DFT results

SnGeSSe [P21/m, monoclinic], isolated sheet, layer number N = 1
functional: rev-vdW-DF2
computed VBM–CBM gap: 1.02 eV

ordered GaSe0.5S0.5 [P3m1, trigonal]
functional: revPBE+D3
computed VBM–CBM gap: 1.30 eV

GeSb2Se2Te2 [R3m, rhombohedral], isolated sheet, layer number N = 1
functional: DFT (LDA)
computed VBM–CBM gap: 0.47 eV

dhcp aluminium (10-11) surface [P63/mmc, hexagonal], 7.8 Å thin film
functional: DFT-PBEsol
computed VBM–CBM gap: 0.00 eV
expt.: bulk Al (phase not stated): band gap = 0 eV (a metal, no gap)

Mg3ZnCd2Te6 [Cm, monoclinic]
functional: DFT-PBEsol
computed VBM–CBM gap: 1.30 eV

rhombohedral germanium monoselenide
functional: GW (G₀W₀@PBE)
computed VBM–CBM gap: 0.44 eV
expt.: GeSe (Pnma): band gap = 1.13 eV (single crystal, room-temperature absorption)

AuNiSn, (001) film, about 12 Å thick, with In for the outermost Sn
functional: AM05
computed VBM–CBM gap: 0.00 eV

ordered Zr0.5Ti0.5O2 (001) surface [P21, monoclinic], 5.1 Å thin film
functional: RPBE
computed VBM–CBM gap: 2.65 eV
expt.: bulk Zr0.5Ti0.5O2 (alloy, Pbcn): band gap = 3.65 eV (diffuse reflectance at room temperature)

PbSnO2 [P4mm, tetragonal], isolated sheet, 2 ML
functional: HSE06@PBE
computed VBM–CBM gap: 2.06 eV

Ca2PbO4 [Pbam]
functional: mBJ
computed VBM–CBM gap: 2.52 eV
expt.: band gap = 2.94 eV (orthorhombic, powder)

TeO2 [P43212], (100) surface, 9.6 Å film
functional: DFT-HSE06
computed VBM–CBM gap: 3.86 eV
expt.: bulk TeO2 (P41212): optical gap = 3.5 eV

Li2AlInSe4 [I-4, tetragonal]
functional: DFT-PBE
computed VBM–CBM gap: 2.27 eV

D019 NbCo3
functional: RPBE
computed VBM–CBM gap: 0.00 eV

ordered Hf0.5Ti0.5N [P-6m2, hexagonal]
functional: DFT (LDA)
computed VBM–CBM gap: 0.00 eV

gallia (Ga2O3) [Pbcn, orthorhombic]
functional: mBJ
computed VBM–CBM gap: 4.11 eV
expt.: Ga2O3 (phase not stated): band gap = 4.6 eV (probably optical gap)

CaMnFeP2 (100) surface [I-4m2, tetragonal], 7.6 Å thin film
functional: DFT-PBEsol
remark: doubtful
computed VBM–CBM gap: 0.00 eV

Li3Cl2I (100) surface [I4/mmm, tetragonal], 3.9 Å thin film
functional: DFT (LDA)
computed VBM–CBM gap: 3.30 eV

In2GaSb3 (010) surface [Imm2, orthorhombic], 20.3 Å thin film
functional: DFT-r2SCAN
computed VBM–CBM gap: 0.46 eV

TiAl2 [I41/amd], (001) surface, 18.1 Å film
functional: DFT-r2SCAN
computed VBM–CBM gap: 0.00 eV

Ag3In (10-10) surface [P-3m1, trigonal], 10.4 Å thin film
functional: DFT (LDA)
computed VBM–CBM gap: 0.00 eV

In2GaP3 [I-4m2], (100) surface, 8.1 Å film
functional: PBE+D3(BJ)
computed VBM–CBM gap: 1.20 eV

Nb2CSb MAX phase
functional: DFT-PBEsol
computed VBM–CBM gap: 0.00 eV

Sn2SO, isolated sheet
functional: DFT-HSE06
computed VBM–CBM gap: 2.21 eV

hafnium orthosilicate (HfSiO4) [I41md, tetragonal]
functional: PBE0@PBE
computed VBM–CBM gap: 6.04 eV
expt.: HfSiO4 (amorphous): band gap = 6.0 eV